Simulation summary

## Ga6NP5 (C222), +1.2% biaxial strain in the (001) plane
HSE06@PBE results
calculated Eg: 1.43 eV

## ordered PbSe0.5Te0.5 (P3m1)
hybrid DFT (HSE06) results
calculated Eg: 1.49 eV
measured: PbSe0.5Te0.5 (alloy, Fm-3m): band gap = 0.3 eV (300 K, optical gap)

## Au6AsPO8 (P23)
DFT (r2SCAN) results
calculated Eg: 0.00 eV

## GaN, +1.5% shear strain between [1-100] and [0001]
HSE06@PBE results
calculated Eg: 3.18 eV
measured: unstrained GaN (P63mc): band gap = 3.39 eV (300 K)

## Cu2ZnO4 (I4_1/a), -0.5% biaxial strain in the (110) plane
DFT (r2SCAN) results
calculated Eg: 0.23 eV

## GaP, on the lattice of InP
RPBE results
calculated Eg: 0.00 eV
measured: unstrained GaP (phase not stated): band gap = 2.2 eV (probably indirect, optical absorption)

## LuAlO3 (C2/m)
DFT-PBE results
calculated Eg: 4.47 eV

## MoTe4Br, 2D slab, +2% uniaxial strain in its plane, at right angles to a shortest lattice vector, other dimensions held
HSE06@PBE results
calculated Eg: 1.51 eV

## La3ScO6 (Pm), on the lattice of La3YO6
hybrid DFT (HSE06) results
calculated Eg: 5.06 eV

## ScSbSeTe2, 2D slab
GLLB-SC results
calculated Eg: 1.40 eV

## TaSbO5 (Pm), at 12 GPa
GW (G0W0 from PBEsol) results
calculated Eg: 4.63 eV

## ordered Ge0.8Si0.2 (Imma), -1.5% biaxial strain in the (001) plane
DFT-PBEsol results
calculated Eg: 0.23 eV
measured: unstrained Ge0.8Si0.2 (alloy, Fd-3m): band gap = 0.86 eV (single crystal)

## NaO (P42/mmc)
HSEsol results
calculated Eg: 0.00 eV

## CaZnO2 (P3m1)
DFT-PBE results
calculated Eg: 1.74 eV

## ordered MoSe0.5S1.5, 2D slab, -0.8% biaxial strain in its plane
GFN1-xTB (tight binding) results
calculated Eg: 1.39 eV

## ZrSiO4 (P2/c)
HSE06@PBE results
calculated Eg: 5.47 eV
measured: ZrSiO4 (phase not stated): band gap = 6.5 eV